First-principles data

When CuZnInSe3 (Cm) is calculated with LDA, the calculated Eg is 0.00 eV.

When tetragonal Al2CuNi3 (P4/mmm, tetragonal) is calculated with HSE06, the calculated Eg is 0.00 eV.

We ran HSE06 on orthorhombic IrTa (Cmmm, orthorhombic) and found that its average DOS within approximately ±0.2 eV of the Fermi level is 0.543 states/eV per atom and its average Fermi velocity is 5.815 10⁵ m/s.

We ran PBEsol on tetragonal Zn3MnTe4 (P-42m, tetragonal) and found that its mh* (harmonic average over directions) is 0.362 m₀, its Hill shear modulus is 19.55 GPa, its E_VRH is 51.68 GPa, its elastic constant C11 is 65.76 GPa, its elastic constant C12 is 39.87 GPa and its elastic constant C13 is 39.48 GPa.

We ran PBEsol on orthorhombic PbTi2 (Cmcm, orthorhombic) and found that its wavenumber of the lowest-lying optical phonon at the Brillouin zone centre (negative if imaginary) is 64.88 cm^-1.

When orthorhombic Ga3In2P3Te3 (Pmm2, orthorhombic) is calculated with MACE-MPA-0 (machine-learned potential), the K0 is 46 GPa.

We ran revM06 on cubic BiLaBa2O6 (Fm-3m, cubic) and found that its calculated Eg is 5.93 eV. In experiments on BiLaBa2O6 (phase not stated), the optical gap is 1.77 eV (powder, diffuse reflectance).

We ran HISS on CaSc2ZrO6 (R-3) (remark: doubtful) and found that its electron effective mass m* is 1.31 m₀.

We ran PBEsol on tetragonal GaTaY (P4/nmm, tetragonal) (in the unit cell of ScTaGa) and found that its ρλ along the c-axis is 26.44 10⁻¹⁶ Ω m².

We ran PBEsol on tetragonal SnYZn2N (P4/mmm, tetragonal) and found that its ρλ along the c-axis is 46.65 10⁻¹⁶ Ω m².

We ran PET-OMat-S (machine-learned potential) on scheelite-type VYO4 and found that its orientation-averaged phonon thermal conductivity at room temperature is 5.427 W/(m K), its κL (⊥ c, 300 K) is 5.902 W/(m K), its c-axis κ_lat at room temperature is 4.477 W/(m K) and its Tr(κL)/3 at room temperature with zero isotopic mass variance is 5.430 W/(m K). When VYO4 (I41/amd) is measured, the thermal conductivity is 9.5 W/(m K) (single crystal, along c, undoped, approximate literature average) and the thermal conductivity is 8.9 W/(m K) (in the basal plane, 295 K, quasi-one-dimensional flash method).

We ran optPBE-vdW on monoclinic CdZn2Ge3As6 (C2, monoclinic) and found that its average DOS within approximately ±0.4 eV of the Fermi level is 0.173 states/eV per atom.

When orthorhombic Co4La2Sb3As (Amm2, orthorhombic) is calculated with r2SCAN, the mean bond length at the Sb site for 4-fold coordination is 2.503 angstrom.

When monoclinic TaLaBa2O6 (C2/m, monoclinic) ((001) plane strained biaxially by -3%) is calculated with PBEsol, the strain energy Es is 15.95 meV per atom and the average in-plane stress (tensile positive) is -5.487 GPa.

When monoclinic Nb4Zr (C2/m, monoclinic) is calculated with HSE06, the volume is 18.8 A^3/atom.

When trigonal Al5ScN6 (P31m, trigonal) is calculated with r2SCAN, the E_form is -1.70 eV/atom.

We ran r²SCAN+D3(BJ)-ATM on rhombohedral Ga3BP4 (R3m, rhombohedral) and found that its mh* (harmonic average over directions) is 0.237 m₀.

When monoclinic In2NiAgAu2 (C2, monoclinic) ((010) plane strained biaxially by +3%) is calculated with r2SCAN, the lattice strain Δd/d0 of the (010) planes is -4.224 %.

We ran PBEsol on NiAs-type BaO (P6_3/mmc, hexagonal) (uniaxial strain ∥ [1-100]: +1.2%) and found that its strain energy Es is 0.582 meV per atom and its uniaxial tensile stress (negative in compression) is 0.894 GPa.

When SiGe (Amm2) (+4.5% shear strain between [100] and [001]) is calculated with GFN1-xTB (tight binding), the wavenumber of the lowest-lying optical phonon at the Brillouin zone centre (negative if imaginary) is 60.40 cm^-1.

We ran HSE06+D3 on cubic SiF4 (I-43m, cubic) (pressurized to 6 GPa) and found that its calculated direct band gap is 11.23 eV.

We ran r²SCAN-L on monoclinic GaInBP3 (Cm, monoclinic) (remark: doubtful: it includes the strain energy of another functional's geometry) and found that its E_form is -0.25 eV/atom.

We ran LAK on ZnInAsSe (R3m) and found that its volume is 27.1 A^3/atom.

When trigonal Al3Ga2InAs6 (P3m1, trigonal) is calculated with PBEsol+SOC, the volume is 23.6 A^3/atom.

When orthorhombic Cd4MgSeTe4 (Imm2, orthorhombic) is calculated with LDA, the calculated direct band gap is 0.650 eV.

We ran r²SCAN+SOC on monoclinic W3Ta5N8 (C2/m, monoclinic) and found that its E_form is -0.76 eV/atom.

When TiNb2Pt (P42/mmc) is calculated with MS1 (remark: doubtful: it includes the strain energy of another functional's geometry), the E_form is -0.60 eV/atom.

We ran r2SCAN on cubic YSeCl (F-43m, cubic) (in the unit cell of LaSeCl) and found that its median optical excitation energy is 5.489 eV.

When tetragonal SnSiAs2 (I-42d, tetragonal) is calculated with PBEsol, the E_form is 0.09 eV/atom.

When monoclinic MoHfS4 (C2/c, monoclinic) is calculated with rVV10 (remark: without LO-TO splitting), the highest-frequency Γ mode without LO–TO splitting is 369 cm^-1.

When CuPt-ordered InGaP2 (R3m) (+2% biaxial strain in the (10-10) plane) is calculated with HSE06, the calculated direct band gap is 1.242 eV. As measured, unstrained Ga0.5In0.5P (CuPt-ordered, R3m) has a band gap of 1.85 eV (298 K, ordered alloy, smallest gap observed).

When monoclinic PbZn2SrTeSe3 (Pm, monoclinic) is calculated with r2SCAN (remark: without LO-TO splitting), the highest-frequency Γ mode without LO–TO splitting is 230 cm^-1.